DFT results

DFT-r2SCAN predicts that Ga<sub>3</sub>SiCP<sub>2</sub>N (Pm, No. 6) has a volume of 15.0 Å³/atom.
PET-OMAD-S (machine-learned potential) gives Pd<sub>4</sub>Tl<sub>3</sub> (R-3, No. 148) a bulk modulus of 116 GPa.
DFT-HSE06 gives VIrGe (P-42m, No. 111) (remark: doubtful) a computed band gap of 0.52 eV.
MACE-MPA-0 (machine-learned potential) gives Mg3La4Sn (R-3m) a shear modulus (Hill average) of 17.82 GPa, a Young's modulus (Hill average) of 46.50 GPa, an elastic constant C11 of 74.85 GPa, an elastic constant C12 of 27.60 GPa, an elastic constant C13 of 18.09 GPa and an elastic constant C33 of 79.88 GPa.
v2-sregTM gives Pr<sub>2</sub>Fe<sub>2</sub>O<sub>3</sub>Se<sub>2</sub> (I4/mmm, No. 139) ((001) plane strained biaxially by -3%) a density of states within about 0.2 eV of the Fermi level of 0.800 states/eV per atom, a spin polarisation near the Fermi level of 74.86 % and a largest spin moment on one atom of 2.999 μB.
DFT-r2SCAN predicts that KLaNb<sub>2</sub>O<sub>6</sub> (C2/m, No. 12) (in the unit cell of KLaTi<sub>2</sub>O<sub>6</sub>) has a mean distance to the nearest neighbour of 2.024 Å and a mean distance from the Nb site to its 5 nearest neighbours of 1.987 Å.
PBEsol+D3 predicts that CF<sub>5</sub>NS<sub>2</sub> (P-1, No. 2) (at 4.5 GPa) has a volume of 11.5 Å³/atom. Experiment gives CF5NS2 (P-1) at ambient pressure a volume of 15.72 Å³/atom (diffraction).
DFT-r2SCAN gives Y<sub>2</sub>Pt<sub>4</sub>ZnGa<sub>3</sub> (P-4m2, No. 115) (-2.4% strain applied along the [110] axis) a density of states within about 0.2 eV of the Fermi level of 0.397 states/eV per atom, an energy relative to the unstrained cell of 4.809 meV/atom and a uniaxial stress, positive in tension of -3.591 GPa.
DFT-PBEsol predicts that PtPdSi2 (P21/m) (-2% biaxial strain in the (100) plane) has a density of states within about 0.2 eV of the Fermi level of 0.245 states/eV per atom, an energy relative to the unstrained cell of 11.01 meV/atom and a mean in-plane stress, positive in tension of -5.893 GPa.
DFT-r2SCAN predicts that Rb<sub>2</sub>N<sub>2</sub>F (C2/m, No. 12) has a reflectance at 589 nm of 0.374 %, a refractive index at 589 nm of 1.090, an extinction coefficient at 589 nm of 0.091, a refractive index at 193 nm of 1.522 and an extinction coefficient at 193 nm of 0.061.
DFT-r2SCAN gives VMnFe<sub>4</sub> (F-43m, No. 216) (remark: doubtful) an elastic constant C44 of 100.8 GPa, a largest spin moment on one atom of 3.810 μB, a Poisson's ratio (Hill average) of 0.223, a longitudinal speed of sound in a polycrystal of 6.094 km/s, a transverse speed of sound in a polycrystal of 3.638 km/s and an elastic Debye temperature of 511.5 K.
DFT-PBEsol predicts that TaNb3Co8Al4 (Pm-3m) has a formation energy of -0.45 eV/atom.
DFT-PBEsol gives InAl<sub>4</sub>As<sub>4</sub>Sb (R3m, No. 160) ((0001) plane strained biaxially by +0.5%) a computed band gap of 0.49 eV.
N12 gives Hf<sub>3</sub>VCo<sub>4</sub> (P4/mmm, No. 123) a density of states within about 0.2 eV of the Fermi level of 1.094 states/eV per atom, a spin polarisation near the Fermi level of 10.59 %, a largest spin moment on one atom of 0.970 μB, a magnetocrystalline anisotropy per volume (positive for an easy axis) of -0.695 MJ/m³ and an orbital moment of the most magnetic element of 0.051 μB.
DFT-PBEsol gives Na<sub>3</sub>Mn<sub>2</sub>SbO<sub>6</sub> (C2/m, No. 12) (remark: doubtful: the gap is so narrow that the bands may be inverted) a hole mass (harmonic mean over directions) of 3.984 m_e.
rigid-ion Morse (force field) predicts that Ba<sub>2</sub>SrTi<sub>3</sub>O<sub>9</sub> (Cm, No. 8) (remark: doubtful) has a volume of 12.6 Å³/atom.
DFT-r2SCAN predicts that Sc<sub>2</sub>GeSe (Pmmn, No. 59) has a lattice constant a of 3.872 Å, a lattice constant b of 5.499 Å, a lattice constant c of 7.865 Å, a density of 4.790 g/cm³ and a mean distance to the nearest neighbour of 2.708 Å.
DFT-HSE06 gives AgSnZnMnSe<sub>4</sub> (C2, No. 5) (parallel spin configuration) a net magnetic moment of 0.51 μB/atom.
DFT-r2SCAN predicts that KAg<sub>2</sub>AsCl<sub>6</sub> (R3, No. 146) (in the unit cell of KAg<sub>2</sub>SbCl<sub>6</sub>) (remark: doubtful: it relaxed to a cell whose proportions differ from the given one's by over 8%) has a mean electron effective mass of 1.26 m_e.
DFT-HSE06 gives Mg<sub>4</sub>Pd<sub>3</sub>Cu (R-3m, No. 166) a density of states within about 0.2 eV of the Fermi level of 0.306 states/eV per atom, a shear modulus (Hill average) of 29.63 GPa, a Young's modulus (Hill average) of 79.95 GPa, an elastic constant C11 of 145.1 GPa, an elastic constant C12 of 65.90 GPa and an elastic constant C13 of 54.09 GPa.
DFT (LDA) predicts that BaMg<sub>2</sub>AgSi (I4mm, No. 107) has a formation energy of -0.35 eV/atom.
EAM (force field) gives Fe<sub>3</sub>CoPt<sub>4</sub> (C2/m, No. 12) (remark: without LO-TO splitting) a highest zone-center phonon frequency of 237 cm-1.
HSE06+D3(BJ) gives C9H5N (P-1) (at 1 GPa) a computed band gap of 3.84 eV.
DFT (LDA) gives Mn<sub>8</sub>Te<sub>3</sub>Se<sub>5</sub> (Cm, No. 8) (in the unit cell of Zn<sub>8</sub>Te<sub>3</sub>Se<sub>5</sub>) a net magnetic moment of 1.90 μB/atom.